First-principles data

According to PBEsol, LiSr<sub>4</sub>Nb<sub>3</sub>O<sub>12</sub> (Im-3m, No. 229) (remark: doubtful) has a reciprocal of the direction-averaged inverse hole effective mass of 1.257 m0.
In experiments on bulk Al2O3 (phase not stated), the band gap is 9.0 eV (bulk). At the sX-LDA level, the Al<sub>2</sub>O<sub>3</sub> (010) surface (C2/c, No. 15) (11.5 Å slab) shows a computed bandgap energy of 4.99 eV.
According to PET-OMat-S (machine-learned potential), V<sub>9</sub>W<sub>2</sub> (C2/m, No. 12) has an elastic Debye temperature θ<sub>D</sub> of 251.0 K.
Measurements on LiSn (I41/amd) find a = 4.387, c = 25.511 Å (experimental cell quoted from ICSD 107516). According to r²SCAN, beta-LiSn has a cell length a of 4.433 Å and a c of 25.72 Å.
At the r²SCAN level, Ni<sub>8</sub>CuAg<sub>5</sub> (Amm2, No. 38) shows a formation energy per atom of 0.20 eV per atom.
According to PET-OMAD-S (machine-learned potential), WRh2 (Pnma) (remark: without LO-TO splitting) has a highest phonon wavenumber at q = 0 (without LO–TO splitting) of 248 cm^-1.
According to HSE06, NaO<sub>2</sub>Cl (C2/c, No. 15) has a computed widest band gap in the vicinity of the Fermi level of 4.415 eV and a computed electronic gap between occupied and empty levels of 4.415 eV.
According to r²SCAN, La<sub>3</sub>Pd<sub>4</sub> (R-3, No. 148) has a near-Fermi-level density of states (DOS, window half-width ≈ 0.4 eV) of 0.579 states/eV per atom.
At the LAK level, Zr<sub>6</sub>AlAs<sub>2</sub> (P-62m, No. 189) (remark: doubtful: it includes the strain energy of another functional's geometry) shows a formation energy per atom of -0.77 eV per atom.
At the HSE06 level, B substituting for Si (site 4 of 6) in Sn2Ge2Si3 (Cm) (1 in 18) (remark: doubtful: it includes the strain energy of another functional's geometry) shows a ΔE<sub>sub</sub> of 1.47 eV.
At the LDA level, a two-dimensional crystal of ordered SnS<sub>0.5</sub>Se<sub>1.5</sub> (Cm, No. 8) (1L nanosheet) (remark: doubtful) shows an E<sub>vac</sub> − E<sub>VBM</sub> of 6.08 eV.
At the PET-OMat-S (machine-learned potential) level, TaNb3Cr8 (P-4m2) shows a formation energy per atom of -0.07 eV per atom.
At the HSEsol level, a sheet of ZrSnS2Te2 (Pm) (3 layers) shows a computed bandgap energy of 0.00 eV.
According to PET-OMat-S (machine-learned potential), a Ga<sub>Mg</sub> center in Mg<sub>2</sub>ZrO<sub>4</sub> (I4<sub>1</sub>/amd, No. 141) (1/8 substitution) has a ΔE<sub>sub</sub> of 2.84 eV.
At the r²SCAN level, the ScFeIrRh (110) surface (F-43m, No. 216) (6.5 Å slab) shows a work function φ of 4.33 eV.
At the r²SCAN+SOC level, the Au<sub>2</sub>Al (110) surface (Fm-3m, No. 225) (8.5 Å slab) (remark: doubtful: it includes the strain energy of another functional's geometry) shows a surface energy of 0.94 J/m2.
According to WC, the (010) surface of ZrGeO4 (P21/c) (7.0 Å film) has a conduction band minimum below the vacuum level of 4.62 eV.
According to SCAN, ordered Sn<sub>0.5</sub>Si<sub>0.25</sub>Ge<sub>0.25</sub>SSe (P1, No. 1) has an average electron effective mass of 0.54 m0.
According to r²SCAN, CaRh<sub>2</sub>GaGe (I4mm, No. 107) has a formation energy per atom of -0.83 eV per atom.
According to HSE06, the SrMg<sub>2</sub>Au (110) surface (Cmcm, No. 63) (16.4 Å slab) has a work function φ of 3.41 eV.
According to vdW-DF-C09, the (101) surface of Mg4AlSn (P4/mmm) (7.7 Å film) (remark: doubtful) has a work function φ of 3.30 eV.
According to r²SCAN, a V<sub>K</sub><sup>0</sup> center in KCuH<sub>2</sub> (I-42d, No. 122) (32-atom cell, μ<sub>i</sub> = μ<sub>i</sub>(pure element)) has a ΔE<sub>f</sub> of 1.40 eV.
According to r²SCAN, a Si<sub>Sb</sub> center (site 2 of 2) in La<sub>4</sub>Sb<sub>3</sub>Bi (I4/mmm, No. 139) (1/12 substitution) has a ΔE<sub>sub</sub> of 2.37 eV.
At the r²SCAN level, Ag substituting for Cd in CdSnO3 (R32) (1 in 6) shows a cell length a of 5.581 Å, a c of 14.44 Å, an avg. dopant–NN distance (6 neighbors) of 2.344 Å and a relative change in mean atomic volume of -0.116 %.